Calculated properties

Task: estimate the HSE06@PBE result for a sheet of HgSbS3 (P-1) (1 layer).
Answer: ionization energy 6.85 eV

Q: What does HSE06 give for the (100) surface of tetragonal ThOS (P4/nmm, tetragonal) (5.9 Å film)?
A: The ionization energy is 5.87 eV.

Task: estimate the PBE result for an isolated sheet of Al3GaIn2Te6 (remark: doubtful).
Answer: ionization energy 5.05 eV

Q: What does LDA give for the (11-20) surface of trigonal HgCdTe2 (P3m1, trigonal) (11.5 Å film)?
A: The ionization energy is 5.34 eV.

Q: What does rSCAN give for the (110) surface of monoclinic In2Si2O7 (C2/m, monoclinic) (15.7 Å film)?
A: The ionization energy is 7.65 eV.

Q: What does AM05 give for the (11-20) surface of trigonal Al2AsBi (P3m1, trigonal) (12.8 Å film)?
A: The ionization energy is 4.21 eV.

Measurements on HgTe (F-43m) find an ionisation energy of 5.5 eV (photoelectric threshold).
Q: What does WC give for the (10-10) surface of cinnabar-type HgTe (13.7 Å film)?
A: The ionization energy is 4.62 eV.

Task: estimate the LDA result for the (100) surface of orthorhombic ZnHgF4 (Cmmm, orthorhombic) (7.0 Å film).
Answer: ionization energy 8.58 eV

Task: estimate the PBEsol result for the (010) surface of In3GaP4 (Cm) (4.1 Å film).
Answer: ionization energy 5.65 eV

Task: estimate the PBE result for a sheet of Si3H.
Answer: ionization energy 4.66 eV

Task: estimate the PBE+D3(BJ) result for an isolated sheet of hexagonal MoSSe (P63mc, hexagonal) (3 layers) (remark: doubtful).
Answer: ionization energy 5.82 eV

Task: estimate the HSE06@PBE result for a thin film exposing the (110) face of PbSe (about 13 Å thick, with Cd for the outermost Pb).
Answer: ionization energy 5.43 eV

Experiment gives SnO (P4/nmm) an ionisation energy of 4.65 eV (film, p-type, measured in air, photoelectron spectroscopy in air).
Q: What does r2SCAN+rVV10 give for an isolated sheet of orthorhombic SnO (Pmn21, orthorhombic) (3 layers)?
A: The ionization energy is 5.29 eV.

Task: estimate the r2SCAN result for the (001) surface of SnGe (Pmma) (12.5 Å film, hydrogen-capped).
Answer: ionization energy 4.73 eV

Task: estimate the LAK result for an isolated sheet of orthorhombic MoWO6 (Amm2, orthorhombic) (1 layer) (remark: doubtful).
Answer: ionization energy 8.33 eV

Task: estimate the PBE+rVV10L result for the (11-20) surface of rhombohedral AlInPAs (R3m, rhombohedral) (4.0 Å film).
Answer: ionization energy 5.54 eV

Q: What does HSE06@PBE give for the (010) surface of orthorhombic SnGeN2 (Ima2, orthorhombic) (11.5 Å film)?
A: The ionization energy is 4.68 eV.

Experiment gives the (110) surface of GaP (F-43m) an ionisation energy of 5.95 eV ((110) face).
Task: estimate the HSE06@PBE result for the (110) surface of zinc-blende GaP (F-43m) (17.3 Å film).
Answer: ionization energy 5.73 eV

Q: What does LDA give for the (110) surface of rock-salt SrSe (Fm-3m) (19.7 Å film)?
A: The ionization energy is 4.35 eV.

Task: estimate the HSEsol result for the (0001) surface of A-type Lu2O3 (P-3m1, trigonal) (11.4 Å film).
Answer: ionization energy 7.73 eV

Q: What does PBE0@PBE give for the (110) surface of tetragonal HfSiO4 (I41/amd, tetragonal) (7.0 Å film)?
A: The ionization energy is 9.51 eV.

Q: What does PBE+D3(BJ) give for an isolated sheet of trigonal WSeTe (P-3m1, trigonal) (1 layer) (remark: doubtful)?
A: The ionization energy is 5.25 eV.

Task: estimate the PBE result for the (11-20) surface of rhombohedral ZnMnTe2 (R3m, rhombohedral) (8.7 Å film) (remark: not the ground state).
Answer: ionization energy 4.67 eV

As measured, CdS (P63mc) has an ionisation energy of 7.26 eV (photoemission).
Q: What does PBE give for the (11-20) surface of wurtzite CdS (P63mc) (10.5 Å film)?
A: The ionization energy is 6.06 eV.